First-principles data

- B1 NbC: LDA (remark: doubtful: the pseudopotential, basis or grid may have caused an error) E_form -0.5 eV per atom; vs measured: formation enthalpy -140.6 kJ/mol, or -0.7286 eV/atom (fcc, 298 K)
- WSeS in P-6m2, +2.4% biaxial strain in the (0001) plane, other dimensions held: HSE06@PBE calculated Eg (direct) 1.673 eV; vs measured: WSeS (alloy, P63/mmc): optical gap 1.77 eV (1 layer, micro-photoluminescence peak)
- WHfO5 in Pmc21: LDA (remark: doubtful: it includes the strain energy of another functional's geometry) E_form -2.7 eV per atom
- zinc-blende SnGe: LDA ΔE relative to I-4m2 -86.88 meV per atom
- Mo2WNbS8 in Pmm2: GFN1-xTB (tight binding) bulk modulus B0 55 GPa
- Pb3Si5 in P3m1: SCAN mean density of states in a window of roughly ±0.2 eV centred on EF 0.237 states/eV per atom
- MgZnSe2 in Cm: PBE+D4 direction-averaged hole mass mh (harmonic mean) 0.355 m₀
- AuAlSe2 in Pmn21: PBE0@PBE (remark: doubtful: the k-points may have missed a band edge, or a crossing of bands) calculated band gap Eg 1.7 eV
- Zn3MgSe4 in Pm: MACE-MPA-0 (machine-learned potential) (remark: without LO-TO splitting) maximum zone-center phonon frequency (no LO-TO splitting) 274 1/cm
- ScIn3Cu4O8 in P2/m: PBEsol conduction-band effective mass 0.51 m₀
- AuFeSe2 in R3m: revPBE V/N 25 Å^3/atom
- HfSiO4 in C2: SevenNet-0 (machine-learned potential) E_form -3.1 eV per atom; vs measured: HfSiO4 (I41/amd): formation enthalpy -2050 kJ/mol, or -3.542 eV/atom (powder, 298 K, drop solution calorimetry)